DFT results

Compound & System & Method & Atomic volume [Å^3/atom] & experimental value \\
\hline
rutile (titanium dioxide) & (001) in-plane biaxial strain of +0.75% & Buckingham (force field) & 10.2 & unstrained TiO2 (P42/mnm): volume 10.41 Å³/atom (diffraction) \\
CuPt-ordered Ga0.5Al0.5As & - & PBE+D3(BJ) & 22.9 & - \\